First-principles data

rock-salt SiC (Fm-3m)
functional: AM05
calculated electronic band gap: 0.0 eV
lab value: SiC (4H, P63mc): band gap = 3.2 eV (298 K)

rock-salt LaN (Fm-3m)
functional: MACE-MPA-0 (machine-learned potential)
volume: 19 A^3/atom
lab value: volume = 18.30 Å³/atom (diffraction)

GaP (F-43m), on the lattice of InP
functional: DFT (LDA)
G_Hill: 37.91 GPa
E_VRH: 73.18 GPa
single-crystal elastic constant C11: 67.58 GPa
single-crystal elastic constant C12: 0.42 GPa
single-crystal elastic constant C44: 41.10 GPa
ν_VRH: -0.035
lab value: unstrained GaP (zincblende, F-43m): shear modulus = 58 GPa (isotropic polycrystal average), Young's modulus = 142.9 GPa (isotropic polycrystal average), Poisson's ratio = 0.307

In2SeS (P-3m1)
functional: DFT (LDA)
remark: doubtful: it includes the strain energy of another functional's geometry
ΔHf: -0.5 eV/atom

Ti4Pd7Ge6 (Im-3m)
functional: PW91
calculated electronic band gap: 0.0 eV

RbBa4Sb3O (I4/mcm), +2% biaxial strain in the (001) plane
functional: DFT (PBE)
volume: 39 A^3/atom

GaBSb2 (P3m1)
functional: PET-OMat-S (machine-learned potential)
remark: without LO-TO splitting
highest optical phonon frequency at Γ: 505 cm⁻¹

Sc4GeAlC2 (P-6m2), +3% uniaxial strain parallel to [0001]
functional: PET-OMat-S (machine-learned potential)
volume: 18 A^3/atom

PdNiGeSi (P4mm)
functional: DFT (PBEsol)
volume: 13 A^3/atom

AuCdSn2 (P-3m1), -1.5% (10-10) biaxial strain
functional: DFT (PBEsol)
length of lattice vector c: 5.524 Å
density: 9.375 g/cm^3
mean nearest-neighbor separation: 2.800 Å
distance from tin to the closest atom in its first coordination shell: 2.837 Å
maximum distance from Sn to its first-shell neighbors: 3.063 Å
(10-10) out-of-plane strain: 1.952 %

WMoO6 (P4cc), +1% biaxial strain in the (001) plane
functional: DFT (PBEsol)
remark: doubtful: the result may have an error that comes from the set-up or the analysis
average electron effective mass: 0.24 m_e

Hf2Zr3O10 (C2/m)
functional: DFT (r2SCAN)
remark: doubtful
directionally averaged hole effective mass (harmonic mean): 0.711 m_e